First-principles data

crystal; space group; system; method; remark; result; experimental value
Fe2CoNi3; Cmmm, orthorhombic; (100) surface plane, 6.9 Å film; DFT-PBEsol; -; surface energy 2.8 J/m2; -
B2 TiRu; -; La atom occupying a Ti lattice site (La_{Ti}), 6.25% La; hybrid DFT (HSE06); -; density of states within about 0.4 eV of the Fermi level 0.212 states/eV per atom; -
Rb2LiIrH6; P-3m1, trigonal; -; DFT-PBEsol; -; volume 15 Å³/atom; -
AuSn3Sb2; I4/mmm, tetragonal; In atom occupying a Sn lattice site (In_{Sn}) (next to 4 Au and 2 Sb), 1 in 15; hybrid DFT (HSE06); -; substitution energy -0.2 eV; -
FeNb2S6; -; Se atom occupying a S lattice site (Se_{S}) (site 1 of 3) in a sheet, 1 in 18; hybrid DFT (HSE06); -; "net spin moment of the cell 7.998 μB; largest spin moment on one atom 3.007 μB"; -
LaNiGe2; Cmcm, orthorhombic; (001) surface plane, 4.2 Å film; DFT (LDA); doubtful: it includes the strain energy of another functional's geometry; surface energy 1.4 J/m2; -
PtGaSi; -; film with its surfaces parallel to the (101) planes, about 10 Å thick (on the ordered crystal's own axes); MS-PBEl; -; computed band gap 0.0 eV; -
CaSnO3; R-3; (10-11) surface, 9.1 Å film; DFT (r2SCAN); -; electron affinity 2.4 eV; -
Au3Ag7Sn; P3m1; neutral Au-on-Ag antisite (next to 7 Ag, 2 Au and 2 Sn), 33-atom cell, from the pure elements; optB88-vdW; doubtful: it includes the strain energy of another functional's geometry; formation energy -0.1 eV; -
RbRuF6; -; film with its surfaces parallel to the (11-20) planes, about 8 Å thick, with Br for the outermost F; DFT (r2SCAN); -; magnetic moment 0.4 μB/atom; -
Ca2SnTe3; P-3m1, trigonal; -; hybrid DFT (HSE06); -; "computed smallest direct gap 1.771 eV; hole mass (harmonic mean over directions) 0.373 m_e"; -
ScAlN2; P-4m2; -; PET-OMat-S (machine-learned potential); -; bulk modulus 157 GPa; -
Ti4AlC2S; P-6m2; (11-20) surface, 4.7 Å film; GAM; -; density of states within about 0.2 eV of the Fermi level 0.710 states/eV per atom; -
Zn2CdIn3P3Se3; Cm, monoclinic; -; PET-MAD-S 1.6 (machine-learned potential); -; bulk modulus 59 GPa; -
Ca5GaGe2; I4/mcm, tetragonal; In atom occupying a Ge lattice site (In_{Ge}), 1 in 8; MACE-MPA-0 (machine-learned potential); -; substitution energy 0.8 eV; -
HfTa2TiSe8; -; sheet; hybrid DFT (HSE06); doubtful: the cell's symmetry or starting geometry may have kept it from a lower structure; work function 5.1 eV; -
TiNb4Ge3; I4/mcm, tetragonal; (101) surface plane, 6.7 Å film; DFT-PBEsol; -; surface energy 2.1 J/m2; -
A15 Mo3Ge; -; Nb atom occupying a Ge lattice site (Nb_{Ge}), 1 in 8; r2SCAN+SOC; doubtful: it includes the strain energy of another functional's geometry; substitution energy 1.2 eV; -
Ca4AgCuN2; Amm2, orthorhombic; (110) surface plane, 7.1 Å film; DFT (r2SCAN); -; surface energy 1.2 J/m2; -
NiAs-type BaO; P6_3/mmc, hexagonal; (11-20) surface plane, 11.2 Å film; MACE-MPA-0 (machine-learned potential); -; surface energy 0.5 J/m2; -
Pd2AgSb; Fm-3m; (110) surface, 11.4 Å film; r2SCAN+SOC; -; work function 4.6 eV; -
Ir2ZnGa; P4/mmm; (110) surface, 10.6 Å film; hybrid DFT (HSE06); -; computed band gap 0.0 eV; -
LiSbS; P2_1/m, monoclinic; (010) surface plane, 6.5 Å film; N12; -; work function 4.0 eV; -
Lu2Cu2O5; C2/m, monoclinic; -; MACE-MPA-0 (machine-learned potential); -; volume 12 Å³/atom; Lu2Cu2O5 (Pna21): volume 12.50 Å³/atom (diffraction)
Co3PtPd2; -; film with its surfaces parallel to the (100) planes, about 11 Å thick (on the ordered crystal's own axes), with Cu for the outermost Pd; DFT (r2SCAN); -; "density of states within about 0.2 eV of the Fermi level 0.720 states/eV per atom; spin polarisation near the Fermi level -63.44 %; largest spin moment on one atom 2.145 μB"; -
TaCo6Ge6; P6/mmm, hexagonal; (10-11) surface plane, 3.7 Å film; DFT-PBEsol; -; surface energy 1.7 J/m2; -
VNiGe; Pnma, orthorhombic; (001) surface plane, 14.0 Å film; DFT (r2SCAN); -; work function 4.5 eV; -
AuZn; P2_13, cubic; -; DFT-PBEsol; -; computed band gap 0.0 eV; AuZn (CsCl type, Pm-3m): band gap 0 eV (a metal, no gap)
Ag2Cu2Al; P3m1, trigonal; -; EAM (force field); -; bulk modulus 110 GPa; -
Pd3Cu2; P4/mmm, tetragonal; (110) surface plane, 7.7 Å film; DFT (r2SCAN); -; "mean distance to the nearest neighbour 2.590 Å; distance between the film's outermost nuclei 5.907 Å; shortest distance between two atoms 2.545 Å"; -
Li2BaAs2; I4/mmm; (100) surface, 13.5 Å film; hybrid DFT (HSE06); -; surface energy 0.8 J/m2; -
Pt5Ni7; C2/m, monoclinic; Pd atom occupying a Ni lattice site (Pd_{Ni}) (site 2 of 3), 1 in 21; DFT-PBEsol; -; "density of states within about 0.4 eV of the Fermi level 1.486 states/eV per atom; spin polarisation near the Fermi level -44.92 %; net spin moment of the cell 18.36 μB; largest spin moment on one atom 0.802 μB"; -